First-principles data

With SevenNet-l3i5+D3(BJ) (machine-learned potential), we obtain for Nb substituting for Hf (next to 4 Se and 2 Te) in Hf3ZrSe5Te3 in P1 (1 in 6) a substitution energy of 1.83 eV.
With PBEsol, we obtain for the point defect As_P (site 2 of 3) in Cu4 P3 Se4 in P-1, triclinic (substituted fraction x = 1/12) a calculated largest spacing between adjacent energy levels near the Fermi level of 0.720 eV and a calculated energy gap between occupied and unoccupied states of 0.720 eV.
Calculations on the neutral point defect V_Ru in Mo1 Ru1 Ti2 in P4/mmm, tetragonal (pure-element reservoirs, 32-atom supercell) with r²SCAN yield a formation energy E_f of 3.42 eV.
Calculations on the point defect In_Si (site 2 of 2) in alpha-trisilicon tetranitride in P31c, trigonal (substituted fraction x = 1/12) with DD-RSH-CAM (remark: doubtful: the run may have ended in a false, metastable or unconverged electronic or spin state) yield a calculated largest spacing between adjacent energy levels near the Fermi level of 4.399 eV and a calculated energy gap between occupied and unoccupied states of 0.000 eV. In the lab, undoped Si3N4 (P31c) shows an optical gap of 5.6 eV (powder, diffuse reflectance edge).
With r²SCAN, we obtain for an As1 Te2(10-10) slab in P-3m1, trigonal (thickness t = 14.3 Å) a surface energy per unit area of 0.14 J/m².
Calculations on an ordered TiTa0.5Nb0.5O4(0 1 0) slab in Immm, orthorhombic (thickness t = 9.9 Å) with HSE06 yield a DOS within ~0.2 eV of E_F of 0.085 states/eV per atom, a spin polarization ratio near the Fermi energy of 99.98 % and a maximum local spin moment of 0.756 Bohr magnetons.
Calculations on a neutral Sr vacancy in SrCaPI in R3m (28-atom cell) with PBEsol yield a calculated largest spacing between adjacent energy levels near the Fermi level of 1.392 eV and a calculated energy gap between occupied and unoccupied states of 0.208 eV.
With MVS, we obtain for 6H-BaFeO3 a DOS within ~0.4 eV of E_F of 0.305 states/eV per atom, a spin polarization ratio near the Fermi energy of 14.17 % and a maximum local spin moment of 3.861 Bohr magnetons.